orthorhombic Au3InBi2 [Cmcm, No. 63] | PET-OMat-S (machine-learned potential) | average volume per atom 25 Å³ per atom
orthorhombic Fe5Ag2Pt2Ni [Pmm2, No. 25] | PET-OMat-S (machine-learned potential) | average volume per atom 13 Å³ per atom
FeCo4Pd3Pt2 [Pmmm] | EAM (force field) | average volume per atom 13 Å³ per atom
tetragonal scheelite LuNbO4 | DFT-HSE06 | average volume per atom 12 Å³ per atom
cubic Sn4Te3Se [Pm-3m, No. 221] | HISS | average volume per atom 31 Å³ per atom
orthorhombic ZrSe5 [Cmcm, No. 63] | SevenNet-l3i5+D3(BJ) (machine-learned potential) | average volume per atom 26 Å³ per atom
tetragonal V4Mo5 [I4/mmm, No. 139] | DFT-PBEsol | average volume per atom 14 Å³ per atom
monoclinic GeBiTe3 [P2_1/m, No. 11] | rVV10 | average volume per atom 33 Å³ per atom
Al4PAs3 [P3m1] | r2SCAN+rVV10 | average volume per atom 22 Å³ per atom
orthorhombic Rb2AgNbS4 [Fddd, No. 70] | PET-OMat-S (machine-learned potential) | average volume per atom 31 Å³ per atom [measured: volume = 29.60 Å³/atom (diffraction)]
monoclinic HfZrO [P2/m, No. 10] | r2SCAN+rVV10 | average volume per atom 15 Å³ per atom
monoclinic Ag6ZnGa5 [C2/m, No. 12] | PET-OMAD-S (machine-learned potential) | average volume per atom 16 Å³ per atom